Computed values

Q: What does r²SCAN+rVV10 give for KAgYCl5 (C2/c)?
A: The density-of-states mass of conduction electrons is 0.71 mₑ, the conduction-band effective DOS at 300 K is 1.5e+19 cm^-3, the gap to the next-higher conduction band is 0.27 eV, the effective mass of a hole (m*h) is 6.5 mₑ, the density of states effective mass of holes is 4.7 mₑ and the effective valence band density of states (300 K) is 2.5e+20 cm^-3.

Task: estimate the r²SCAN result for NaCmMo2O8 (I-4).
Answer: density-of-states mass of conduction electrons 3.7 mₑ, conduction-band effective DOS at 300 K 1.8e+20 cm^-3, splitting between the lowest CB and the next like-spin CB 0.16 eV, effective mass of a hole (m*h) 16 mₑ, density of states effective mass of holes 12 mₑ and effective valence band density of states (300 K) 1e+21 cm^-3

Task: estimate the r²SCAN result for trigonal ZnCd2Rb3F9 (P-3m1).
Answer: density-of-states mass of conduction electrons 0.45 mₑ, conduction-band effective DOS at 300 K 7.6e+18 cm^-3, gap to the next-higher conduction band 2.74 eV, effective mass of a hole (m*h) 1.2 mₑ, density of states effective mass of holes 7.6 mₑ and effective valence band density of states (300 K) 5.3e+20 cm^-3

Task: estimate the r²SCAN+rVV10 result for C10H14N2O4 (P-1).
Answer: density-of-states mass of conduction electrons 3.6 mₑ, conduction-band effective DOS at 300 K 1.7e+20 cm^-3, gap to the next-higher conduction band 0.22 eV, effective mass of a hole (m*h) 5.6 mₑ, density of states effective mass of holes 5.3 mₑ and effective valence band density of states (300 K) 3e+20 cm^-3

As measured, MoS2 (P63/mmc) has a hole mass of 0.8 m_e (2H, in the basal plane, 20 K, ARPES).
Task: estimate the r²SCAN+rVV10 result for molybdenite (molybdenum disulfide) (P6_3/mmc).
Answer: density-of-states mass of conduction electrons 2.4 mₑ, conduction-band effective DOS at 300 K 9.5e+19 cm^-3, gap to the next-higher conduction band 0.00 eV, effective mass of a hole (m*h) 0.75 mₑ, density of states effective mass of holes 0.76 mₑ and effective valence band density of states (300 K) 1.7e+19 cm^-3

Q: What does r²SCAN+rVV10 give for trigonal NdCaTlCl6 (P-31c)?
A: The density-of-states mass of conduction electrons is 5.9 mₑ, the conduction-band effective DOS at 300 K is 3.6e+20 cm^-3, the gap to the next-higher conduction band is 0.00 eV, the effective mass of a hole (m*h) is 1.0 mₑ, the density of states effective mass of holes is 0.95 mₑ and the effective valence band density of states (300 K) is 2.3e+19 cm^-3.

Q: What does r²SCAN give for tetragonal SrLi2SiSe4 (I-42m)?
A: The density-of-states mass of conduction electrons is 0.41 mₑ, the conduction-band effective DOS at 300 K is 6.6e+18 cm^-3, the gap to the next-higher conduction band is 1.61 eV, the effective mass of a hole (m*h) is 0.71 mₑ, the density of states effective mass of holes is 0.70 mₑ and the effective valence band density of states (300 K) is 1.5e+19 cm^-3.

Task: estimate the r²SCAN result for rhombohedral PaMg2YS6 (R3).
Answer: density-of-states mass of conduction electrons 39 mₑ, conduction-band effective DOS at 300 K 6.1e+21 cm^-3, gap to the next-higher conduction band 0.13 eV, effective mass of a hole (m*h) 2.8 mₑ, density of states effective mass of holes 8.4 mₑ and effective valence band density of states (300 K) 6.1e+20 cm^-3

Q: What does r²SCAN give for tetragonal AgCaSeF (P4/nmm)?
A: The density-of-states mass of conduction electrons is 0.31 mₑ, the conduction-band effective DOS at 300 K is 4.4e+18 cm^-3, the gap to the next-higher conduction band is 2.06 eV, the effective mass of a hole (m*h) is 0.94 mₑ, the density of states effective mass of holes is 5.0 mₑ and the effective valence band density of states (300 K) is 2.8e+20 cm^-3.

Q: What does r²SCAN+U give for tetragonal SnCrBa2O6 (I4/mmm)?
A: The density-of-states mass of conduction electrons is 4.4 mₑ, the conduction-band effective DOS at 300 K is 2.3e+20 cm^-3, the splitting between the lowest CB and the next like-spin CB is 0.00 eV, the effective mass of a hole (m*h) is 9.9 mₑ, the density of states effective mass of holes is 9.2 mₑ and the effective valence band density of states (300 K) is 7e+20 cm^-3.

Q: What does r²SCAN give for cubic Pu3CdTl4O12 (Im-3m)?
A: The density-of-states mass of conduction electrons is 8.1 mₑ, the conduction-band effective DOS at 300 K is 5.8e+20 cm^-3, the splitting between the lowest CB and the next like-spin CB is 0.00 eV, the energy offset to the CBM of the other spin channel is 1.09 eV, the effective mass of a hole (m*h) is 1.5 mₑ and the density of states effective mass of holes is 1.4 mₑ.

Task: estimate the r²SCAN+U result for Sr6BiFe(BO3)6 (R-3).
Answer: density-of-states mass of conduction electrons 17 mₑ, conduction-band effective DOS at 300 K 1.8e+21 cm^-3, splitting between the lowest CB and the next like-spin CB 0.00 eV, energy offset to the CBM of the other spin channel 2.45 eV, effective mass of a hole (m*h) 4.9 mₑ and density of states effective mass of holes 6.4 mₑ

Task: estimate the r²SCAN+rVV10 result for triclinic In2NiSe4 (P1).
Answer: density-of-states mass of conduction electrons 1.4 mₑ, conduction-band effective DOS at 300 K 4.2e+19 cm^-3, splitting between the lowest CB and the next like-spin CB 0.20 eV, effective mass of a hole (m*h) 0.45 mₑ, density of states effective mass of holes 0.88 mₑ and effective valence band density of states (300 K) 2.1e+19 cm^-3

Q: What does r²SCAN+rVV10 give for Cs2RbMgCl5 (Immm)?
A: The density-of-states mass of conduction electrons is 0.47 mₑ, the conduction-band effective DOS at 300 K is 8.2e+18 cm^-3, the gap to the next-higher conduction band is 0.70 eV, the effective mass of a hole (m*h) is 2.6 mₑ, the density of states effective mass of holes is 4.5 mₑ and the effective valence band density of states (300 K) is 2.4e+20 cm^-3.

Q: What does r²SCAN give for orthorhombic IrTlNa2F8 (Cmmm)?
A: The density-of-states mass of conduction electrons is 2.5 mₑ, the conduction-band effective DOS at 300 K is 9.9e+19 cm^-3, the gap to the next-higher conduction band is 2.00 eV, the density of states effective mass of holes is 32 mₑ, the effective valence band density of states (300 K) is 4.6e+21 cm^-3 and the VB1–VB2 splitting is 0.08 eV.

Task: estimate the r²SCAN result for rhombohedral Ag3AsSe3 (R3c).
Answer: density-of-states mass of conduction electrons 0.99 mₑ, conduction-band effective DOS at 300 K 2.5e+19 cm^-3, gap to the next-higher conduction band 0.32 eV, effective mass of a hole (m*h) 0.49 mₑ, density of states effective mass of holes 0.51 mₑ and effective valence band density of states (300 K) 9.3e+18 cm^-3